CdAlSbTe (11-20) (space group R3m) by band alignment in G0W0 (on r2SCAN's bands) -> electron affinity by G0W0 at the most stable face 3.87 eV
Sr5In2Bi6 (space group Pbam) by r2SCAN+rVV10 -> volume 35.4 Å³ per atom
Sb4Se3S3 (space group Pmc21), start: r²SCAN by G₀W₀@r2SCAN -> least direct gap by G0W0 from r2SCAN 1.64 eV, excess of the least direct gap over the band gap by G0W0 from r2SCAN 0.11 eV [observed: Sb4Se3S3 (alloy, Pnma): band gap 1.33 eV (nanostructure, optical absorption)]
Cr15Ta16MoO88 (space group R3m) by HSE06 -> calculated band gap with spin-orbit coupling 3.09 eV